* Zn₃WZr₄ (space group P4/mmm), Ni_{Zn} (next to 1 W, 5 Zn and 8 Zr), sublattice concentration 1/12: DFT-PBEsol substitution energy 0.16 eV
* Y₂TeSe (11-20) surface (space group P6₃/mmc), slab thickness = 8.2 Å: DFT-HSE06 theoretical bandgap 0.00 eV
* CdLiCsO₂ (010) surface (space group P-1), slab thickness = 11.2 Å: DFT-PBEsol E_vac − E_VBM 3.78 eV
* VNbCu₂O₆ (space group R3): DFT-HSE06 theoretical bandgap 1.90 eV
* Bi2OS2 (space group P4/nmm): DSH theoretical largest gap near EF 1.282 eV, theoretical occupied-unoccupied gap 1.282 eV; vs expt.: band gap 0.99 eV (tetragonal layered, CeOBiS2 type, powder, diffuse reflectance)
* CuSr, (11-20)-oriented slab, ~8 Å thick: HSEsol theoretical bandgap 0.00 eV
* YZrN2 (space group P4/mmm), In substituting for Y, 1 in 8: PET-MAD-S 1.6 (machine-learned potential) substitution energy 4.56 eV
* AlGaIr₂Ca₂ (001) surface (space group C2/c), slab thickness = 8.3 Å: DFT-r2SCAN work function 3.54 eV
* Hf₃Ba₃As₂P₄ (space group P-1): PET-OMat-S (machine-learned potential) polycrystalline shear modulus in the Voigt-Reuss-Hill approximation 41.91 GPa, Hill Young's modulus EH 104.6 GPa, maximum zone-centre phonon frequency ω_max of the modelled cell 298.2 cm-1, energy of mixing ΔE_mix (reference states: BaHfAs₂ and BaHfP₂, both in space group R-3m) 1.909 meV atom⁻¹, Poisson's ratio (Voigt–Reuss–Hill average) 0.248, longitudinal sound velocity vl (polycrystalline) 4.343 km/s
* InHBr (001) surface (space group C2/m), slab thickness = 13.4 Å: DFT-HSE06 E_vac − E_VBM 5.56 eV
* Al₁₂Cr (001) surface (space group Im-3), slab thickness = 7.5 Å: DFT-HSE06 (remark: doubtful) spin polarization near the Fermi level 26.13 %
* Ir₃Mn₂CrTi₆ (space group Cmmm): DFT-r2SCAN E_f -0.65 eV/atom
* Pd3B (space group Pnma), Pt substituting for Pd (13-fold site), 1 in 24: DFT-PBEsol density of states within about 0.4 eV of the Fermi energy 0.391 states/eV per atom
* Pd₁₄CrTe (space group P4/mmm), V_{Pd}× (site 4 of 5), 32-atom host supercell, chemical potentials taken from the elemental phases: DFT-HSE06 (remark: doubtful: it includes the strain energy of another functional's geometry) defect formation enthalpy ΔHf 0.60 eV
* Ir8Ni (space group Immm): DFT-HSE06 theoretical bandgap 0.00 eV
* GaCu₂Ni₅ (space group I4/mmm), V_{Ga}×, 32-atom host supercell, chemical potentials taken from the elemental phases: N12 (remark: doubtful: it includes the strain energy of another functional's geometry) defect formation enthalpy ΔHf 3.68 eV
* AlGaSe₃ (space group Cc): DFT-PBEsol directional harmonic mean hole mass ⟨1/mh*⟩⁻¹ 0.401 mₑ
* Nb₃TiS₆ (space group P6₃22), Pb_{Ti}, sublattice concentration 1/4: DFT-PBEsol density of states within about 0.4 eV of the Fermi energy 0.297 states/eV per atom, spin polarization near the Fermi level 49.19 %, net spin magnetization integrated over the cell 2.175 Bohr magnetons, largest on-site spin moment 0.724 Bohr magnetons
* Cu₂AuY₃Mg₃ (space group P-62m): PET-OMAD-S (machine-learned potential) compression modulus 63 GPa
* Zn₂WTi₅ (100) surface (space group I4/mmm), slab thickness = 6.8 Å: BEEF-vdW (remark: doubtful: it includes the strain energy of another functional's geometry) surface energy γ 1.97 J m-2
* Ni₂PdCo₂ (space group R-3m): TM net magnetization 1.00 μB per atom
* GaCo₃Sc₂ (10-10) surface (space group P6₃/mmc), slab thickness = 4.3 Å: r²SCAN+rVV10 density of states within about 0.2 eV of the Fermi energy 0.547 states/eV per atom, spin polarization near the Fermi level -29.09 %, largest on-site spin moment 1.920 Bohr magnetons
* V (space group Im-3m): vdW-DF3-opt1 density of states within about 0.4 eV of the Fermi energy 1.644 states/eV per atom
* Zn₂RhBa (space group R3m): r²SCAN+rVV10 density of states within about 0.4 eV of the Fermi energy 0.477 states/eV per atom